First-principles data

## HfVS4 (space group I-4m2), at 5 GPa
BLYP results
D(E) averaged from about 0.2 eV below to about 0.2 eV above E$_F$: 0.445 states/eV per atom
degree of spin polarisation around E$_F$: 48.38 %
largest atomic spin magnetic moment: 0.834 Bohr magnetons

## rock-salt SrSe (space group Fm-3m), +1% biaxial strain in the (001) plane
GLLB-SC results
remark: doubtful
average electron effective mass: 0.41 m_0

## W$_2$SSe$_3$ (space group P2/m), +2% biaxial strain in the (001) plane, other dimensions held
optB88-vdW results
strain energy per atom: 11.67 meV per atom
direction-averaged in-plane stress σ$_{ip}$ (positive for tension): 4.333 GPa

## SbI$_3$ (space group P6$_3$), -3.6% uniaxial strain along [11-20]
rev-vdW-DF2 results
strain energy per atom: 3.896 meV per atom
uniaxial normal stress (compression negative): -0.841 GPa

## rutile SnO$_2$, -3% uniaxial strain along [001]
rigid-ion Morse (force field) results
strain energy per atom: 12.44 meV per atom
uniaxial normal stress (compression negative): -11.19 GPa

## Hf3W2N5 (space group R-3m)
MACE-MPA-0 (machine-learned potential) results
C44: 139.5 GPa
Poisson's ratio (Hill): 0.349
polycrystalline P-wave velocity: 5.320 km/s
aggregate shear-wave velocity V$_S$: 2.561 km/s
θ$_D$ from the mean sound velocity: 383.6 K

## Ta3NbO10 (space group Pmm2), +0.5% biaxial strain in the (001) plane
DFT (PBEsol) results
calculated band gap E$_g$: 1.6 eV

## SnSi$_7$ (space group P2$_1$/m), +0.8% uniaxial strain along [001]
DFT-LDA results
lattice constant a: 6.805 angstrom
cell parameter along the b axis: 3.857 angstrom
lattice constant c: 13.17 angstrom
crystal density: 3.078 g/cm³
mean NN distance: 2.371 angstrom
minimum first-shell coordination distance d$_{min}$ of Sn: 2.491 angstrom

## SnGe$_5$N$_8$ (space group Pm)
PET-MAD-S 1.6 (machine-learned potential) results
lowest zone-centre optic mode frequency (negative when imaginary): 83.95 cm^-1

## Li$_2$TaOsO$_6$ (space group R3)
MACE-MPA-0 (machine-learned potential) results
volume: 11 Å^3/atom

## Ir$_2$PtNiSi$_4$ (space group Pm), +1.2% uniaxial strain along [100]
LAK results
volume: 14 Å^3/atom

## ZrN (space group P6$_3$/mmc), -1.5% biaxial strain in the (0001) plane
CHGNet 0.3.0 (machine-learned potential) results
lowest zone-centre optic mode frequency (negative when imaginary): 109.3 cm^-1

## InGa$_2$AlAs$_4$ (space group Pm)
PET-OMAD-S (machine-learned potential) results
formation energy: -0.3 eV per atom

## InP (space group R-3m)
GFN1-xTB (tight binding) results
C44: 19.78 GPa
Poisson's ratio (Hill): 0.322
empirically estimated Vickers hardness: 3.061 GPa
polycrystalline P-wave velocity: 4.200 km/s
aggregate shear-wave velocity V$_S$: 2.153 km/s
θ$_D$ from the mean sound velocity: 237.3 K
experiment: InP (F-43m): Poisson's ratio 0.36, microindentation hardness 4.1 GPa, longitudinal speed of sound 4.99 km/s, transverse speed of sound 3.08 km/s, Debye temperature 321 K

## CoPtNi$_2$ (space group P2/m)
r2SCAN+rVV10 results
D(E) averaged from about 0.2 eV below to about 0.2 eV above E$_F$: 0.809 states/eV per atom
average electron speed at the Fermi level: 3.328 10⁵ m/s
degree of spin polarisation around E$_F$: -60.56 %
largest atomic spin magnetic moment: 2.029 Bohr magnetons

## monoclinic Ba$_2$BiTaO$_6$
DFT (PBEsol) results
lattice constant a: 10.40 angstrom
cell parameter along the b axis: 6.011 angstrom
lattice constant c: 6.090 angstrom
crystal density: 8.122 g/cm³
mean NN distance: 2.160 angstrom
lattice parameter β (conventional cell): 125.2 degrees

## D03 Fe$_3$Al
DFT (PBEsol) results
average electron speed at the Fermi level: 2.404 10⁵ m/s
largest atomic spin magnetic moment: 2.307 Bohr magnetons
experiment: ordered moment 1.5 μB (for Fe)

## Cd$_2$Mg$_3$S$_3$Se$_2$ (space group R3m)
DFT (PBEsol) results
average electron effective mass: 0.18 m_0

## LiGaSe$_2$ (space group I-42d)
PET-OMat-S (machine-learned potential) results
lowest zone-centre optic mode frequency (negative when imaginary): 72.11 cm^-1

## CsLiPb$_2$Cl$_6$ (space group P4/mmm), at 1.5 GPa
DFT (PBEsol) results
calculated direct band gap: 1.939 eV

## stannite Cu$_2$CdSnS$_4$, -2.4% biaxial strain in the (001) plane
r2SCAN meta-GGA results
lattice constant a: 5.451 angstrom
lattice constant c: 11.23 angstrom
crystal density: 4.843 g/cm³
mean NN distance: 2.342 angstrom
minimum first-shell coordination distance d$_{min}$ of Sn: 2.432 angstrom
longest Sn bond length in the first coordination shell: 2.432 angstrom
experiment: unstrained Cu2CdSnS4 (tetragonal, I-42m): a = 5.582 Å, density 4.77 g/cm³ (X-ray density)

## Cu2OSe (space group P-4m2)
MACE-MPA-0 (machine-learned potential) results
compression modulus: 76 GPa

## MgCuSSe (space group P3m1)
MACE-MPA-0 (machine-learned potential) results
lowest zone-centre optic mode frequency (negative when imaginary): 57.64 cm^-1

## InAlO3 (space group R3c), +1% biaxial strain in the (10-10) plane, other dimensions held
DFT-LDA results
strain energy per atom: 2.614 meV per atom
direction-averaged in-plane stress σ$_{ip}$ (positive for tension): 4.095 GPa